- Gd$_{11}$Y$_{5}$O$_{24}$ (C2): HSE calculated minimum direct band gap 5.32 eV
- rhombohedral K2RbSbF6 (No. 146): HSE calculated minimum direct band gap 5.90 eV, calculated band gap including spin-orbit coupling 5.86 eV, calculated direct band gap with SOC 5.86 eV
- CaZn$_{2}$(AsO$_{4}$)$_{2}$ (P-1): r²SCAN calculated minimum direct band gap 3.71 eV
- BaLaCuTe$_{2}$Se (Cmcm): HSE calculated minimum direct band gap 1.83 eV, calculated band gap including spin-orbit coupling 1.22 eV, calculated direct band gap with SOC 1.70 eV
- Rb$_{2}$ZnH$_{4}$ (Pnma): HSE calculated minimum direct band gap 5.23 eV, calculated band gap including spin-orbit coupling 5.19 eV
- K$_{2}$TlGa$_{3}$F$_{12}$ (R-3m): HSE calculated minimum direct band gap 6.01 eV, calculated band gap including spin-orbit coupling 5.81 eV, calculated direct band gap with SOC 5.93 eV
- Li6NBr2Cl (I4/m): HSE calculated minimum direct band gap 3.64 eV, calculated band gap including spin-orbit coupling 3.49 eV
- ZrO$_{2}$ (C2/m): HSE calculated minimum direct band gap 6.10 eV, calculated band gap including spin-orbit coupling 5.67 eV [expt.: ZrO2 (monoclinic, P21/c): smallest direct gap 5.3 eV (electron energy loss spectroscopy); ZrO2 (phase not stated): band gap 5.8 eV (gate oxide)]